GW (G0W0 from LDA) run on CuScS2 in P3m1, trigonal, -2.4% [0001] uniaxial strain finished: computed Eg^dir = 2.672 eV; vs expt.: unstrained CuScS2 (P3m1): smallest direct gap 2.3 eV (optical absorption)
PET-OMat-S (machine-learned potential) run on Zn8S5Se3 in P3m1, trigonal finished: volume per atom = 21.5 Å3/atom
MACE-MPA-0 (machine-learned potential) run on Al8P7As in R3 finished: Hill shear modulus = 39.81 GPa, Young's modulus (Voigt–Reuss–Hill average) = 102.6 GPa, C11 = 137.2 GPa, C12 = 55.83 GPa, C13 = 53.33 GPa, C33 = 129.1 GPa
PBE run on GeSi3 in R3m, rhombohedral (remark: without LO-TO splitting) finished: highest optical phonon frequency at Γ = 485 cm-1; vs expt.: Si0.75Ge0.25 (diamond-type random alloy, Fd-3m): highest zone-centre phonon 502 cm⁻¹ (film, 300 K, Raman scattering)
PBE run on BaNi2PAs in P4mm, spins alternating (100) planes finished: magnetic moment = 0.00 μB/atom
HSE06@PBE run on WSeTe, sheet, isotropic in-plane strain of +1% finished: computed Eg^dir = 1.677 eV
PBE run on CuPt-ordered AlGaAs2, -3% [1-100] uniaxial strain finished: total energy per atom referenced to zero strain = 7.112 meV/atom, stress along the uniaxial loading direction (positive for tension) = -3.153 GPa
MACE-MPA-0 (machine-learned potential) run on Al6AsSb5 in Cm, monoclinic finished: E_f = -0.20 eV/atom
PBE run on CsRbCl8 in Pc, -1.5% biaxial strain in the (100) plane (remark: doubtful) finished: volume per atom = 33.8 Å3/atom
LDA run on SnCSi2O8 in C2, monoclinic, external pressure of 2 GPa finished: mh* (harmonic average over directions) = 2.899 m0
PBEsol run on PtCo in Pm-3m, cubic (remark: doubtful) finished: spin polarization around the Fermi energy = -81.75 %
GFN1-xTB (tight binding) run on VTi7 in P-6m2, hexagonal finished: Hill shear modulus = 54.09 GPa, Young's modulus (Voigt–Reuss–Hill average) = 143.7 GPa, C11 = 231.2 GPa, C12 = 116.1 GPa, C13 = 88.70 GPa, C33 = 209.1 GPa
r2SCAN run on Al2GaN3 in Cm, monoclinic, ordered, space group Cm, 44% unlike pairs finished: volume per atom = 10.7 Å3/atom
vdW-DF run on LuAl3O6 in R3, on the lattice of GaAl3O6 finished: computed Eg^dir = 6.176 eV
PBEsol run on Y4Se3 in R-3m, rhombohedral finished: DOS near EF (about ±0.2 eV) = 0.558 states/eV per atom, Hill shear modulus = 36.44 GPa, Young's modulus (Voigt–Reuss–Hill average) = 93.69 GPa, C11 = 124.3 GPa, C12 = 32.25 GPa, C13 = 57.66 GPa
CHGNet 0.3.0 (machine-learned potential) run on LiInSe2 (lithium indium diselenide) in Pna2_1, orthorhombic finished: volume per atom = 27.2 Å3/atom